First-principles data

r2SCAN+rVV10 predicts that orthorhombic MgZn2Te3 (Imm2, orthorhombic) has a Debye average elastic wave velocity (v_m) of 2.20 km s⁻¹, a maximum sound velocity over all directions of 4.09 km s⁻¹, a minimum sound velocity over all directions of 1.56 km s⁻¹, a longitudinal acoustic impedance of the polycrystalline aggregate of 19.1 MRayl and a minimum lattice thermal conductivity at 300 K (Cahill model) of 0.43 W m⁻¹ K⁻¹. r2SCAN+rVV10 gives Mg2Ni3Sn2 (R3m) an atomic volume of 15.8 Å3/atom. Boltzmann equation in r2SCAN+rVV10 gives tetragonal ErAgTe2 (P-421m, tetragonal) a relative coherence contribution to the lattice thermal conductivity at 300 K (BTE, r2SCAN) of 12.00 %, a ratio of the largest to the smallest principal lattice thermal conductivity at 300 K in r2SCAN with van der Waals interactions of 1.05, a vdW-corrected r2SCAN phonon thermal conductivity κ_ph in the direction of poorest heat conduction at 300 K of 1.20 W m⁻¹ K⁻¹, a mean relative phonon linewidth at 300 K (dispersion-corrected r2SCAN) of 4.8 % and a direction-averaged lattice contribution to the thermal conductivity at 300 K from Boltzmann transport theory at the r2SCAN level of 1.24 W m⁻¹ K⁻¹. r2SCAN gives BaGd2Se4 (Pnma) (remark: the magnetic order is undecided) a net magnetization of 0.00 μB/atom. r2SCAN predicts that orthorhombic Gd7Ni2Te2 (Imm2, orthorhombic) has a volumetric mass density of 8.11 g/cc, an E_compound − E_competing phases of 8 meV/atom, an atomization energy per atom of 4.52 eV per atom and a DOS at E_F of 0.77 per eV per atom. DD-RSH-CAM with spin-orbit coupling predicts that rhombohedral Ca2Hf7O16 (R-3, rhombohedral) has a calculated excess of the smallest direct bandgap over the fundamental bandgap at the DD-RSH-CAM level of 0.03 eV. DD-r2SCANH with spin-orbit coupling predicts that orthorhombic CuPtSbS3 (P212121, orthorhombic) has a calculated electronic band gap of 0.91 eV. r2SCAN+rVV10 gives Sr4Bi2O (I4mm) an atomic volume of 31.3 Å3/atom. r2SCAN with independent particles and r2SCANh's gap, at long wavelengths gives monoclinic Rb2Ti4O9 (C2/m, monoclinic) (gap: own, wavelength: 589, thickness: 500) a static refractive index in the independent-particle approximation of 2.03 and a long-wavelength birefringence in the independent-particle approximation of 0.094. r2SCAN predicts that orthorhombic RePt2 (Immm, orthorhombic) has a formation energy from the elements of -0.11 eV per atom. HSE06 gives trigonal Mg2SiO4 (P-3m1, trigonal) a calculated electronic band gap of 6.67 eV. In experiments on Mg2SiO4 (forsterite, Pnma), the band gap is 8.8 eV (298 K, approximate value). phonons at Γ and the response to a field (r2SCAN) predicts that MgZn4Te5 (P3m1) has an AMSET input static dielectric constant ε_0 of 9.7 and an effective polar-optical-phonon (POP) energy of 26 meV. r2SCAN predicts that the (11-24) face of hexagonal LaCuSi (P63/mmc, hexagonal) has an E_vac − E_F of 3.22 eV. AMSET without the carriers' screening of phonons (r2SCAN's bands fitted to HSE06's, with spin-orbit coupling) gives tetragonal Cd5TeS4 (I-4, tetragonal) (temperature: 600, bands: hse06, carriers: electrons, doping: 19) an AMSET electron drift mobility at T = 600 K of 103 cm²/(V s), an AMSET-calculated n-type mobility at 600 K along the axis with the second-highest mobility of 104 cm²/(V s), a ratio of POP to total scattering rate for electrons in the pristine crystal at T = 600 K of 96 %, a polar optical phonon scattering rate of electrons in the pure crystal at 600 K of 98.5 per ps, an AMSET carrier mobility at an n-type doping level of 10¹⁹ cm⁻³ and T = 600 K of 80 cm²/(V s) and an electron conductivity σ_n at 600 K (10¹⁹ electrons/cm³, AMSET) of 127 S/cm. HISS gives MgZn3O4 (Cm) a calculated electronic band gap at the HISS level of 4.00 eV and a calculated HISS minimum direct gap minus fundamental gap of 0.00 eV. As measured, Mg0.25Zn0.75O (alloy, wurtzite, P63mc) has a band gap of 3.8 eV (film, 300 K, optical absorption). r2SCAN predicts that tetragonal Ag2BeGeO4 (I-4, tetragonal) has a lattice thermal conductivity along the most conductive direction at 300 K (BTE, r2SCAN) of 1.94 W m⁻¹ K⁻¹. r2SCAN predicts that tetragonal Nd4ZnS3 (I4/mmm, tetragonal) (remark: 4f moments left out) has a net magnetization of 0.00 μB/atom. r2SCAN+rVV10 gives cubic Li2CdGe (Fm-3m, cubic) a formation energy from the elements of -0.25 eV per atom. r2SCAN+rVV10, for the best-conducting or the mean polarisation gives Pt2GaSb (Pmn21) (remark: above a zero of ε1 at 0.74 eV that is too damped to count) a lowest plasmon energy ħω_p (highest-conductivity or averaged polarization) of 16.86 eV. HSE06 predicts that monoclinic Ga2Al4O9 (C2/m, monoclinic) (temperature: 300) has a lattice thermal conductivity along the c axis at 300 K (BTE, HSE06) of 20.24 W m⁻¹ K⁻¹. r2SCAN+rVV10 predicts that hexagonal InGa3Te4 (P63mc, hexagonal) has a lattice thermal conductivity along the most conductive direction at 300 K (BTE, r2SCAN) of 11.80 W m⁻¹ K⁻¹. r2SCAN predicts that Sr3Ni6Si2P4 (Immm) has a net magnetization of 0.00 μB/atom. DD-RSH-CAM with spin-orbit coupling gives β-Ga2Se3 a calculated electronic band gap of 2.46 eV. As measured, it has a band gap of 1.98 eV (β, 300 K, indirect, optical absorption). HSE06, of the electrons alone, at long wavelengths gives orthorhombic SrZn2O3 (Immm, orthorhombic) a birefringence δ of 0.035 and an optical index n of 1.967. r2SCAN predicts that α-Fe has a formation energy from the elements of 0.00 eV per atom. HSE06 predicts that orthorhombic Ca2MnAs2 (Ibam, orthorhombic) has a calculated electronic band gap of 1.86 eV. r2SCAN gives tetragonal Fe4CoAl5 (P4/mmm, tetragonal) (without spin polarization) a formation energy from the elements of -0.17 eV per atom. r2SCAN predicts that La6Ga11NbO28 (C2) has a formation energy from the elements of -2.73 eV per atom. r2SCAN gives trigonal Ni2Ga3 (P-3m1, trigonal) a K_0 of 144 GPa. r2SCAN predicts that the (001) face of monoclinic Ag2CdSiTeSe3 (Cm, monoclinic) (remark: may be polar) has an E_surf of 0.75 J/m^2. PBEsol predicts that orthorhombic Co7Ni3 (Amm2, orthorhombic) (wavelength: 555, thickness: 10) has a yellowness (b*) of -4, a C* of 4, a solar absorptance of a flat surface of 28 %, a T_vis (daylight, 10 nm thick film) of 15.9 %, a hyperbolic bandwidth of 0.00 eV and a difference in %R between polarizations (λ = 555 nm) of 1 points. r2SCAN+rVV10 gives Be4Te3Se (I-42m) (temperature: 300) a lattice thermal conductivity along the most conductive direction at 300 K (BTE, r2SCAN) of 42.76 W m⁻¹ K⁻¹, a lattice contribution to the thermal conductivity at 300 K (directional average, single isotope per element, r2SCAN + BTE) of 63.46 W m⁻¹ K⁻¹, a τ_4ph⁻¹/τ_tot⁻¹ for heat-carrying modes (r2SCAN-BTE, T = 300 K) of 6.6 %, a phonon mean free path at 50% cumulative lattice thermal conductivity at 300 K (BTE, r2SCAN) of 153.9 nm, a κ_L along a at 300 K (BTE, r2SCAN) of 42.76 W m⁻¹ K⁻¹ and a BTE-calculated b-direction phonon thermal conductivity κ_ph at 300 K in r2SCAN of 42.76 W m⁻¹ K⁻¹.